1. BF3 (space group P63/m): r2SCAN+D4 mean atomic volume 12.5 Å^3/atom; vs expt.: BF3 (P-1): volume 14.54 Å³/atom (diffraction)
2. LiMoF₄ (space group Cmmm): r²SCAN calculated bandgap energy 2.23 eV